First-principles data

Within PBE, cubic PdMg3 (Pm-3m, #221) is found to have a density of states within about 0.2 eV of the Fermi level of 0.329 states/eV per atom, a mean Fermi velocity of 9.884 10⁵ m/s, a shear modulus (Hill average) of 28.89 GPa, a Young's modulus (Hill average) of 74.99 GPa, an elastic constant C11 of 77.30 GPa and an elastic constant C12 of 54.04 GPa.
hexagonal close-packed nickel was studied in r2SCAN+rVV10, where its density of states within about 0.2 eV of the Fermi level equals 1.514 states/eV per atom, its spin polarisation near the Fermi level equals -81.26 %, its shear modulus (Hill average) equals 93.16 GPa, its Young's modulus (Hill average) equals 244.9 GPa, its largest spin moment on one atom equals 0.721 μB and its energy relative to the fcc structure equals 42.15 meV/atom. When Ni (Fm-3m) is measured, the Young's modulus is 207 GPa and the ordered moment is 0.6 μB (for Ni, reduced to saturation at 0 K). When Ni (fcc, Fm-3m) is measured, the shear modulus is 76 GPa.
Within PBEsol, tetragonal ordered Cd0.5Hg0.5Te (P-4m2, #115) is found to have a volume of 34.4 Å³/atom.
Within Tersoff (force field), α-quartz silicon(IV) oxide (-3% [1-100] uniaxial strain) is found to have an energy relative to the unstrained cell of 3.026 meV/atom and a uniaxial stress, positive in tension of -2.289 GPa.
rhombohedral Co2PCl (R3m, #160) (pressure: 1 GPa) was studied in rev-vdW-DF2, where its net moment equals 0.37 μB/atom.
cubic Ba2ZrTiO6 (Fm-3m, #225) was studied in PBEsol, where its density equals 6.217 g/cm³, its mean distance to the nearest neighbour equals 2.176 Å, its lattice constant a equals 8.166 Å and its mean distance from the Zr site to its 6 nearest neighbours equals 2.100 Å.
Within PET-OMat-S (machine-learned potential), hexagonal GaSc5N6 (P-6m2, #187) is found to have a shear modulus (Hill average) of 70.29 GPa, a Young's modulus (Hill average) of 183.5 GPa, a Poisson's ratio (Hill average) of 0.305, a longitudinal speed of sound in a polycrystal of 7.969 km/s, a transverse speed of sound in a polycrystal of 4.221 km/s and an elastic Debye temperature of 593.1 K.
Within MACE-MPA-0 (machine-learned potential), tetragonal Nb4TiN5 (I4/mmm, #139) is found to have an energy of formation of -1.13 eV/atom.
Within GFN1-xTB (tight binding), SnSi4Ge5 (I-4) (+0.5% uniaxial strain along [001]) is found to have a calculated band gap of 0.44 eV.
Within PBE, antiferrodistortive strontium titanium trioxide (-3.6% (001) biaxial strain, out-of-plane dimension fixed) (remark: doubtful) is found to have a mean electron mass of 0.67 m_e. In experiments on unstrained SrTiO3 (I4/mcm), the electron mass is 1.5 m_e (single crystal, quantum oscillations).
BaO (P4/nmm) was studied in r2SCAN+rVV10 (remark: without LO-TO splitting), where its top optical phonon equals 306 cm-1. In experiments on BaO (Fm-3m), the highest zone-centre phonon is 146 cm⁻¹ (infrared TO mode).
Within PBE0, BN (F-43m) (+2% biaxial strain in the (001) plane, other dimensions held) is found to have a calculated band gap of 6.21 eV. In experiments on unstrained BN (cubic, F-43m), the band gap is 6.4 eV.
Within PBEsol, MgLaYO4 (I4mm) (at 6 GPa) (remark: doubtful) is found to have a hole mass (harmonic mean over directions) of 1.670 m_e.
MnFePd2 (Pmmm) (on the lattice of MnFeNi2) was studied in PW91, where its density of states within about 0.2 eV of the Fermi level equals 0.753 states/eV per atom, its mean Fermi velocity equals 3.616 10⁵ m/s, its spin polarisation near the Fermi level equals -45.90 % and its largest spin moment on one atom equals 3.502 μB.
TiBiFe2O6 (R3) (-1% biaxial strain in the (11-20) plane) was studied in PBEsol, where its density of states within about 0.2 eV of the Fermi level equals 0.767 states/eV per atom, its spin polarisation near the Fermi level equals 17.53 %, its largest spin moment on one atom equals 3.520 μB, its energy relative to the unstrained cell equals 1.459 meV/atom and its mean in-plane stress, positive in tension equals -1.936 GPa.
Within GW (G0W0@PBE), α-aluminium trifluoride (R-3c, #167) is found to have a calculated band gap of 12.54 eV. When it is measured, the band gap is 11.0 eV (approximate value).
cubic Sr4Sn3 (I-43d, #220) (keeping the Sr4Bi3 lattice) was studied in PBE, where its density of states within about 0.4 eV of the Fermi level equals 1.177 states/eV per atom.
rhombohedral Hf5Al2C3 (R-3m, #166) (pressure: 8 GPa) was studied in PBE, where its lattice constant a equals 3.234 Å, its lattice constant c equals 50.19 Å, its density equals 10.76 g/cm³, its mean distance to the nearest neighbour equals 2.377 Å, its shortest distance from Hf to its first shell of neighbours equals 2.208 Å and its longest distance from Hf to its first shell of neighbours equals 2.318 Å.
monoclinic Cu2InGaO4 (P2/m, #10) was studied in r2SCAN+D4, where its elastic Debye temperature equals 404.6 K.
Within PW91, orthorhombic TiAl (titanium monoaluminide) (Pnma, #62) is found to have a density of states within about 0.4 eV of the Fermi level of 0.732 states/eV per atom.
Within PET-OMat-S+D3(BJ) (machine-learned potential), Mg6ZnS7 (R-3m) is found to have a volume of 16.9 Å³/atom.
CaHfO3 (Pm-3m) (on the lattice of SrHfO3) was studied in CHGNet 0.3.0 (machine-learned potential), where its lowest optical phonon at the zone centre (negative if imaginary) equals -170.4 cm⁻¹.
Within PBE, B2 cobalt monoaluminide (pressure: 15 GPa) is found to have a volume of 10.8 Å³/atom.
orthorhombic Pt10PbSnSi2 (Pmmm, #47) (shear strain of +1.8% between the [100] and [010] directions) was studied in PBEsol, where its density of states within about 0.4 eV of the Fermi level equals 0.219 states/eV per atom, its energy relative to the unstrained cell equals 0.987 meV/atom and its shear stress equals 1.110 GPa.